DFT results

crystal	space group	system	functional	remark	result	experimental value
NbP	I41md	-	HSE03	doubtful: the step to a band edge, which was taken from another method's bands, may not hold here	calculated bandgap 0.0 eV	band gap 0 eV (non-centrosymmetric tetragonal, metallic, no gap)
cubic double perovskite Sr2AlTaO6	-	neutral antisite Sr on the Ta sublattice (Sr_Ta), 40-atom cell, from the pure elements	LAK	doubtful: it includes the strain energy of another functional's geometry	formation enthalpy 12.0 eV	-
body-centered cubic Au(110)	-	4.6 Å film	PW91	-	density of states N(E) averaged over approximately E_F ± 0.2 eV 0.310 states/eV per atom	-
Cu2CdTiS4	I-42m	neutral interstitial Ti (Ti_i), 32-atom cell, from the pure elements	DFT-PBEsol	-	formation enthalpy 0.2 eV	-